Calculations on As substituting for Te (site 3 of 3) in Mo4SSe4Te3 in Pm (1 in 6) with rVV10 yield a computed maximum gap around the Fermi energy of 0.400 eV and a computed electronic gap between occupied and empty levels of 0.000 eV.

Calculations on C substituting for N (site 5 of 8) in GeSi2N4 in Pm (1 in 16) with DFT (PBE) yield a computed maximum gap around the Fermi energy of 2.503 eV and a computed electronic gap between occupied and empty levels of 0.517 eV.

Calculations on a neutral vacancy on the Al sublattice (next to 4 As) in Al4PAs2Sb in P3m1, trigonal (supercell of 32 atoms) with HSE06+D3(BJ) (remark: doubtful: the moment doesn't fit the electron count, so bands are partly filled on this k-mesh) yield a computed maximum gap around the Fermi energy of 0.701 eV, a computed electronic gap between occupied and empty levels of 0.000 eV, a total spin magnetic moment of the cell of 2 μB and a highest spin magnetic moment among all atomic sites of 0.319 μB.

With PBE0@PBE, we obtain for a neutral Se-on-S antisite (site 4 of 4) in W3S4Se2 in P3m1, trigonal (supercell of 36 atoms) a computed maximum gap around the Fermi energy of 1.885 eV and a computed electronic gap between occupied and empty levels of 1.885 eV.

Calculations on AlB3N4 in P-4m2, tetragonal with r2SCAN meta-GGA yield a computed maximum gap around the Fermi energy of 3.919 eV and a computed electronic gap between occupied and empty levels of 3.919 eV.

With PBE+U, we obtain for half-Heusler TiCoSb a computed maximum gap around the Fermi energy of 0.940 eV and a computed electronic gap between occupied and empty levels of 0.940 eV.

With DFT (PBE), we obtain for neutral interstitial H in rutile HfO2 (supercell of 24 atoms) a computed maximum gap around the Fermi energy of 4.252 eV and a computed electronic gap between occupied and empty levels of 0.000 eV. In the lab, undoped HfO2 (phase not stated) shows a band gap of 5.6 eV.

Calculations on a neutral Hf-on-Ge antisite (site 1 of 2) in HfSnGe2O8 in C2, monoclinic (supercell of 24 atoms) with DFT (PBEsol) (remark: doubtful: it relaxed to a cell whose proportions differ from the given one's by over 8%) yield a computed maximum gap around the Fermi energy of 2.735 eV and a computed electronic gap between occupied and empty levels of 2.735 eV.

Calculations on ordered KCl0.5Br0.5 in R-3m, rhombohedral with revPBE yield a computed maximum gap around the Fermi energy of 5.203 eV and a computed electronic gap between occupied and empty levels of 5.203 eV.

Calculations on a neutral Ge-on-Si antisite in Ge2SiN4 in I-42d, tetragonal (supercell of 28 atoms) with HSE06@PBE yield a computed maximum gap around the Fermi energy of 4.060 eV and a computed electronic gap between occupied and empty levels of 4.060 eV.

With DFT (PBE), we obtain for a substitutional Hf impurity at the Ta site (site 3 of 3) in Ta3VO10 in Amm2, orthorhombic (1 in every 9 substituted) a computed maximum gap around the Fermi energy of 1.745 eV and a computed electronic gap between occupied and empty levels of 0.448 eV.

With DFT (PBE), we obtain for Ba2ZrPbO6 in Fm-3m, cubic a computed maximum gap around the Fermi energy of 2.317 eV and a computed electronic gap between occupied and empty levels of 2.317 eV.

With r2SCAN+rVV10, we obtain for a neutral Ge interstitial in GeBi2Se4 in R3m (28-atom cell) a computed maximum gap around the Fermi energy of 0.369 eV and a computed electronic gap between occupied and empty levels of 0.000 eV.

Calculations on a neutral vacancy on the Cd sublattice in Mg2CdZnO4 in P3m1, trigonal (supercell of 32 atoms) with PW91 yield a computed maximum gap around the Fermi energy of 1.324 eV and a computed electronic gap between occupied and empty levels of 0.000 eV.

With HSE06 hybrid DFT, we obtain for neutral interstitial Cd in HgCd3S3Se in P3m1, trigonal (supercell of 32 atoms) a computed maximum gap around the Fermi energy of 0.670 eV and a computed electronic gap between occupied and empty levels of 0.670 eV.

Calculations on B substituting for Si in alpha-quartz SiO2 in P3221 (1 in 9) with DFT (PBE) yield a computed maximum gap around the Fermi energy of 5.458 eV and a computed electronic gap between occupied and empty levels of 0.000 eV. When undoped SiO2 (quartz, P3121) is measured, the band gap is 9.0 eV (approximate).

Calculations on neutral interstitial Li in ScIn2AlO6 in R3, rhombohedral (supercell of 40 atoms) with revPBE yield a computed maximum gap around the Fermi energy of 2.867 eV and a computed electronic gap between occupied and empty levels of 0.000 eV.

With DFT (PBEsol), we obtain for a 2D sheet of ordered W0.5Mo0.5Te2 a computed maximum gap around the Fermi energy of 1.177 eV and a computed electronic gap between occupied and empty levels of 1.177 eV.

With HSE06 hybrid DFT, we obtain for a neutral vacancy on the Sc sublattice (site 1 of 3) in ordered Sc0.5In0.5N in Pmm2, orthorhombic (supercell of 24 atoms) (remark: doubtful: the moment doesn't fit the electron count, so bands are partly filled on this k-mesh) a computed maximum gap around the Fermi energy of 1.411 eV, a computed electronic gap between occupied and empty levels of 0.000 eV, a total spin magnetic moment of the cell of 2.499 μB and a highest spin magnetic moment among all atomic sites of 0.419 μB.

Calculations on ordered Ge0.1Si0.9 in Imm2, orthorhombic with AM05 yield a computed maximum gap around the Fermi energy of 0.584 eV and a computed electronic gap between occupied and empty levels of 0.584 eV.

Calculations on a substitutional Sn impurity at the Al site (next to 2 As and 2 P) in Al3PAs2 in Imm2, orthorhombic (1 in every 15 substituted) with DFT (PBEsol) yield a computed maximum gap around the Fermi energy of 1.335 eV and a computed electronic gap between occupied and empty levels of 0.000 eV.

With BLYP, we obtain for InGa2Al3N6 in Cm a computed maximum gap around the Fermi energy of 2.223 eV and a computed electronic gap between occupied and empty levels of 2.223 eV.

Calculations on a substitutional Se impurity at the F site in PbFCl in Pmmn, orthorhombic (biaxial ε∥ = -2% on (100), doping level 1/8) with HSEsol yield a computed maximum gap around the Fermi energy of 2.500 eV, a computed electronic gap between occupied and empty levels of 0.000 eV, a total spin magnetic moment of the cell of 1 μB and a highest spin magnetic moment among all atomic sites of 0.446 μB. Measurements on undoped PbFCl (P4/nmm) find a band gap of 5.2 eV (single crystal, reflection spectroscopy).

Calculations on a neutral O vacancy (site 1 of 2) in GaAl3O6 in R3 (40-atom cell) with mBJ yield a computed maximum gap around the Fermi energy of 4.270 eV and a computed electronic gap between occupied and empty levels of 4.270 eV. In the lab, GaAl3O6 (alloy, R-3c) shows a band gap of 7.88 eV (film, XPS energy-loss onset).

Calculations on Mg2TaMoO6 in R3, rhombohedral with HSE06@PBE (remark: not the ground state) yield a computed maximum gap around the Fermi energy of 2.506 eV, a computed electronic gap between occupied and empty levels of 2.506 eV and a highest spin magnetic moment among all atomic sites of 2.244 μB.

Calculations on Li substituting for Be in wurtzite BeO in P63mc (under +2.4% of biaxial strain in the (0001) plane, 6.25% Li) with revPBE+D3(BJ) yield a computed maximum gap around the Fermi energy of 6.888 eV and a computed electronic gap between occupied and empty levels of 0.000 eV. Experiment gives undoped BeO (P63mc) a band gap of 10.59 eV (ground-state structure, not zinc-blende).

Calculations on beta-quartz-type BeF2 with PBEsol+D3(BJ) yield a computed maximum gap around the Fermi energy of 8.079 eV and a computed electronic gap between occupied and empty levels of 8.079 eV.

With PBE0@PBE, we obtain for F substituting for O (2-fold site) in Na3NO3 in I4cm (8.33% F) a computed maximum gap around the Fermi energy of 2.803 eV, a computed electronic gap between occupied and empty levels of 2.803 eV, a total spin magnetic moment of the cell of 1 μB and a highest spin magnetic moment among all atomic sites of 0.265 μB.

Calculations on neutral interstitial In in Cs2AgInBr3Cl3 in Fmm2, orthorhombic (supercell of 30 atoms) with DFT (PBE) yield a computed maximum gap around the Fermi energy of 0.375 eV and a computed electronic gap between occupied and empty levels of 0.000 eV.

Calculations on a substitutional Ru impurity at the In site (site 4 of 6) in In3P2As in Cm, monoclinic (with 5.56% ruthenium) with rSCAN yield a computed maximum gap around the Fermi energy of 0.370 eV and a computed electronic gap between occupied and empty levels of 0.000 eV.

Calculations on a substitutional Te impurity at the Br site in cubic Rb2SnBr6 (with 16.7% tellurium) with PBE+D3(BJ) (remark: doubtful: the moment doesn't fit the electron count, so bands are partly filled on this k-mesh) yield a computed maximum gap around the Fermi energy of 1.620 eV and a computed electronic gap between occupied and empty levels of 0.000 eV.

With r2SCAN+rVV10, we obtain for H2CoO2 in C2/m, monoclinic (remark: doubtful) a computed maximum gap around the Fermi energy of 1.390 eV.